Calculated properties

YAu2 [I4/mmm, #139] / DFT-PBEsol / elastic Debye temperature θD 220.4 K
nickeline (nickel arsenide), under 8 GPa / DFT-PBEsol / elastic Debye temperature θD 377.3 K
HfZrCN [P4/mmm, #123] / DFT-PBEsol / elastic Debye temperature θD 623.0 K
TiMoGe [P3m1, #156] / DFT-PBEsol / elastic Debye temperature θD 244.8 K
ordered Ta0.5Nb0.5C [P-6m2, #187] / DFT-r2SCAN / elastic Debye temperature θD 489.1 K
ZrMoSi2 [R-3m, #166] / DFT-PBEsol / elastic Debye temperature θD 352.2 K
GaBPSb [P3m1, #156], under uniaxial strain of -3% in the [0001] direction / DFT-PBEsol / elastic Debye temperature θD 441.6 K
hafnium disulphide [P2_1/c, #14] / DFT-PBEsol / elastic Debye temperature θD 311.7 K
omega-phase hafnium / AM05 / elastic Debye temperature θD 259.8 K; vs expt.: Hf (phase not stated): Debye temperature = 262 K (4.62 K, calorimetric)
2H-aluminum nitride / DFT-PBEsol / elastic Debye temperature θD 915.6 K; vs expt.: Debye temperature = 1150 K (298 K)
Al3P2N [Imm2] / PET-MAD-S 1.6 (machine-learned potential) / elastic Debye temperature θD 652.8 K
yttrium dicarbide [P6/mmm, #191] / DFT-PBEsol / elastic Debye temperature θD 652.2 K
TaAl2 [P6/mmm, #191] / DFT-PBEsol / elastic Debye temperature θD 339.1 K
hcp cadmium metal / DFT-r2SCAN (remark: doubtful: it relaxed to a cell whose proportions differ from the given one's by over 8%) / elastic Debye temperature θD 175.0 K; vs expt.: Debye temperature = 165 K (calorimetric, heat capacity fit)
AgAuSn2 [P-3m1, #164] / DFT-r2SCAN / elastic Debye temperature θD 172.4 K
hexagonal molybdenum phosphide, under 2 GPa / DFT-PBEsol / elastic Debye temperature θD 610.4 K; vs expt.: MoP (hexagonal WC-type, P-6m2) at ambient pressure: Debye temperature = 573 K (single crystal, calorimetric, specific heat)